Simulation summary

At the GGA-PBEsol level, LaPdCu4 [R3m] (at 6 GPa) shows a lattice constant a of 4.906 Å, a lattice constant c of 12.80 Å, a density of 9.323 g/cm³, a mean distance to the nearest neighbour of 2.583 Å, a shortest distance from La to its first shell of neighbours of 2.877 Å and a longest distance from La to its first shell of neighbours of 3.114 Å.

According to r²SCAN, ordered Sn0.5Ge0.5 [Imm2] (-1% biaxial strain in the (010) plane) has a lattice constant a of 4.278 Å, a lattice constant b of 4.368 Å, a lattice constant c of 30.47 Å, a density of 5.580 g/cm³, a mean distance to the nearest neighbour of 2.608 Å and a shortest distance from Ge to its first shell of neighbours of 2.524 Å.

According to r²SCAN, C15 ThIr2 has a lattice constant a of 7.675 Å, a density of 18.11 g/cm³ and a mean distance to the nearest neighbour of 2.870 Å. In experiments on it, a = 7.664 Å (C15).

According to GGA-PBEsol, GeSi2 [I-4m2] (-0.5% biaxial strain in the (001) plane) has a lattice constant a of 3.884 Å, a lattice constant c of 16.60 Å, a density of 3.417 g/cm³, a mean distance to the nearest neighbour of 2.377 Å, a shortest distance from Si to its first shell of neighbours of 2.361 Å and a longest distance from Si to its first shell of neighbours of 2.398 Å.

According to GGA-PBE, IrCoGeSi [P21] (+1.5% uniaxial strain along [100]) has a lattice constant a of 4.708 Å, a lattice constant b of 4.760 Å, a lattice constant c of 4.769 Å, a density of 10.94 g/cm³, a mean distance to the nearest neighbour of 2.339 Å and a shortest distance from Ge to its first shell of neighbours of 2.362 Å.

At the r²SCAN level, fcc Ir (at 5 GPa) shows a lattice constant a of 3.836 Å, a density of 22.62 g/cm³, a mean distance to the nearest neighbour of 2.712 Å, a shortest distance from Ir to its first shell of neighbours of 2.712 Å, a longest distance from Ir to its first shell of neighbours of 2.712 Å and a change in volume of -1.271 %. In experiments on Ir (Fm-3m) at ambient pressure, the density is 22.55 g/cm³ (299 K, X-ray). In experiments on Ir (fcc, Fm-3m) at ambient pressure, a = 3.84 Å (298 K).

According to r²SCAN, TiNb4VN6 [Pmm2] has a lattice constant a of 3.051 Å, a lattice constant b of 4.347 Å, a lattice constant c of 9.270 Å, a density of 7.490 g/cm³, a mean distance to the nearest neighbour of 2.138 Å and a shortest distance from V to its first shell of neighbours of 2.080 Å.

At the GGA-PBEsol level, TiW2NbO8 [P2/m] (+1% biaxial strain in the (010) plane) shows a lattice constant a of 4.918 Å, a lattice constant b of 2.775 Å, a lattice constant c of 9.832 Å, a density of 7.878 g/cm³, a mean distance to the nearest neighbour of 1.986 Å and a shortest distance from Ti to its first shell of neighbours of 1.964 Å.

According to r2SCAN+D3(BJ), MgZnNBr [R3m] (at 0.5 GPa) has a lattice constant a of 3.337 Å, a lattice constant c of 18.22 Å, a density of 5.204 g/cm³, a mean distance to the nearest neighbour of 2.274 Å, a shortest distance from Zn to its first shell of neighbours of 2.092 Å and a longest distance from Zn to its first shell of neighbours of 2.092 Å.

According to GGA-PBE, ordered Sn0.75Si0.75Ge0.5C [P3m1] (at 5 GPa) has a lattice constant a of 3.297 Å, a lattice constant c of 20.32 Å, a density of 5.499 g/cm³, a mean distance to the nearest neighbour of 2.123 Å, a shortest distance from Sn to its first shell of neighbours of 2.093 Å and a longest distance from Sn to its first shell of neighbours of 3.297 Å.

At the GGA-PBEsol level, PtPdSnSi [Pmc21] shows a lattice constant a of 3.705 Å, a lattice constant b of 6.424 Å, a lattice constant c of 5.768 Å, a density of 10.84 g/cm³, a mean distance to the nearest neighbour of 2.458 Å and a shortest distance from Pt to its first shell of neighbours of 2.473 Å.

According to GGA-PBE, ScMnB2 [P63/mmc] has a lattice constant a of 3.274 Å and a lattice constant c of 9.714 Å.

According to r²SCAN, Na2HPO4 [P21] (-1% uniaxial strain along [010]) has a lattice constant a of 5.403 Å, a lattice constant b of 6.747 Å, a lattice constant c of 5.447 Å, a density of 2.645 g/cm³, a mean distance to the nearest neighbour of 1.586 Å and a shortest distance from Na to its first shell of neighbours of 2.264 Å. In the lab, unstrained Na2HPO4 (nahpoite, P21/m) shows a density of 2.58 g/cm³ (X-ray density from cell).

At the GGA-PBEsol level, Ba2SnTiO6 [Amm2] (+0.5% biaxial strain in the (001) plane) shows a lattice constant a of 8.088 Å, a lattice constant b of 5.809 Å, a lattice constant c of 5.788 Å, a density of 6.560 g/cm³, a mean distance to the nearest neighbour of 2.125 Å and a shortest distance from Ti to its first shell of neighbours of 1.853 Å.

At the GGA-PBE level, Ta3Fe5B2 [P4/mbm] shows a lattice constant a of 8.750 Å and a lattice constant c of 2.988 Å.

According to GGA-PBE, SrAl2HfO6 [Imm2] (+3% biaxial strain in the (100) plane) has a lattice constant a of 5.290 Å, a lattice constant b of 7.735 Å, a lattice constant c of 5.407 Å, a density of 6.246 g/cm³, a mean distance to the nearest neighbour of 1.987 Å and a shortest distance from Al to its first shell of neighbours of 1.882 Å.

At the PBE+D3(BJ) level, ZrGeTe [P4/nmm] (+1.2% uniaxial strain along [001]) shows a lattice constant a of 3.831 Å, a lattice constant c of 8.595 Å, a density of 7.671 g/cm³, a mean distance to the nearest neighbour of 2.838 Å, a shortest distance from Te to its first shell of neighbours of 2.937 Å and a longest distance from Te to its first shell of neighbours of 3.404 Å. Measurements on unstrained ZrGeTe (tetragonal ZrSiS-type (PbFCl-type), P4/nmm) find a = 3.867, c = 8.579 Å (single crystal, 300 K, single-crystal X-ray diffraction). Measurements on unstrained ZrGeTe (tetragonal, P4/nmm) find a density of 7.66 g/cm³ (X-ray density).

According to GGA-PBEsol, Co4Cu [Cm] (-1% uniaxial strain along [100]) has a lattice constant a of 8.989 Å, a lattice constant b of 2.477 Å, a lattice constant c of 9.434 Å, a density of 9.472 g/cm³, a mean distance to the nearest neighbour of 2.424 Å and a shortest distance from Cu to its first shell of neighbours of 2.435 Å.

At the PBE+U level, Li3FeNi2O6 [C2/m] shows a lattice constant a of 13.10 Å, a lattice constant b of 2.875 Å, a lattice constant c of 5.835 Å and a β of the conventional cell of 103.0 °.

According to r²SCAN, Y3InC [Pm-3m] has a lattice constant a of 4.919 Å, a density of 5.492 g/cm³, a mean distance to the nearest neighbour of 2.663 Å, a shortest distance from In to its first shell of neighbours of 3.478 Å and a longest distance from In to its first shell of neighbours of 3.478 Å. When Y3InC (Pm-3m) is measured, a = 4.902 Å (single crystal, single-crystal diffraction).

According to GGA-PBEsol, ThCr2Si2-type BaPd2As2 [I4/mmm] (+1.2% biaxial strain in the (001) plane) has a lattice constant a of 4.507 Å, a lattice constant c of 10.31 Å, a density of 7.927 g/cm³, a mean distance to the nearest neighbour of 2.737 Å, a shortest distance from As to its first shell of neighbours of 2.566 Å and a strain normal to the (001) plane of -1.374 %. Measurements on unstrained BaPd2As2 (high-temperature form, ThCr2Si2 type, I4/mmm) find a = 4.486, c = 10.315 Å.

According to rev-vdW-DF2, WCrO6 [Amm2] has a lattice constant a of 7.128 Å, a lattice constant b of 5.490 Å, a lattice constant c of 5.552 Å, a density of 5.072 g/cm³ and a mean distance to the nearest neighbour of 1.721 Å.

At the GGA-PBEsol level, Cd4Hg2SeTe5 [P3m1] shows a lattice constant a of 4.553 Å, a lattice constant c of 22.29 Å, a density of 6.506 g/cm³, a mean distance to the nearest neighbour of 2.773 Å, a shortest distance from Se to its first shell of neighbours of 2.671 Å and a longest distance from Se to its first shell of neighbours of 2.718 Å.

At the GGA-PBEsol level, AlB2-type NbB2 [P6/mmm] (+2.4% biaxial strain in the (0001) plane) shows a lattice constant a of 3.170 Å, a lattice constant c of 3.227 Å, a density of 6.769 g/cm³, a mean distance to the nearest neighbour of 2.034 Å, a shortest distance from B to its first shell of neighbours of 1.830 Å and a longest distance from B to its first shell of neighbours of 1.830 Å. In experiments on unstrained NbB2 (AlB2 type, P6/mmm), a = 3.086, c = 3.306 Å (X-ray diffraction). In experiments on unstrained NbB2 (P6/mmm), the density is 6.9 g/cm³.

At the GGA-PBEsol level, PbTa2O6 [Pnma] (+1.6% uniaxial strain along [001]) shows a lattice constant a of 10.98 Å, a lattice constant b of 7.627 Å, a lattice constant c of 5.756 Å, a density of 9.162 g/cm³, a mean distance to the nearest neighbour of 2.014 Å and a shortest distance from Pb to its first shell of neighbours of 2.561 Å.

According to GGA-PBE, Sr2InTaO6 [C2/m] has a lattice constant a of 10.01 Å, a lattice constant b of 5.804 Å, a lattice constant c of 5.832 Å, a density of 6.808 g/cm³, a mean distance to the nearest neighbour of 2.123 Å and a β of the conventional cell of 125.3 °.

At the GGA-PBEsol level, Cd2OSe [R-3m] shows a lattice constant a of 3.658 Å, a lattice constant c of 18.03 Å, a density of 7.627 g/cm³ and a mean distance to the nearest neighbour of 2.524 Å.

At the GGA-PBEsol level, Sr2RuSnO6 [C2/m] shows a lattice constant a of 9.723 Å, a lattice constant b of 5.604 Å, a lattice constant c of 5.708 Å, a density of 6.430 g/cm³, a mean distance to the nearest neighbour of 2.093 Å and a β of the conventional cell of 125.4 °.

At the GGA-PBE level, ordered Sr0.5Ca0.5FeO2 [I4/mmm] shows a lattice constant a of 5.504 Å, a lattice constant c of 6.759 Å, a density of 4.921 g/cm³ and a mean distance to the nearest neighbour of 2.104 Å.

According to GGA-PBEsol, Li2MgIn [Fm-3m] has a lattice constant a of 6.629 Å, a density of 3.489 g/cm³ and a mean distance to the nearest neighbour of 2.870 Å.

According to PBE+D3(BJ), Al2SeS [P-6m2] (-2.4% biaxial strain in the (0001) plane) has a lattice constant a of 3.549 Å, a lattice constant c of 16.18 Å, a density of 3.105 g/cm³, a mean distance to the nearest neighbour of 2.358 Å, a shortest distance from S to its first shell of neighbours of 2.311 Å and a longest distance from S to its first shell of neighbours of 2.311 Å.

At the GGA-PBEsol level, a sheet of ReMoSe4 shows a lattice constant a of 3.188 Å, a lattice constant b of 5.674 Å, a mean distance to the nearest neighbour of 2.501 Å and a height between the outermost atoms of 3.585 Å.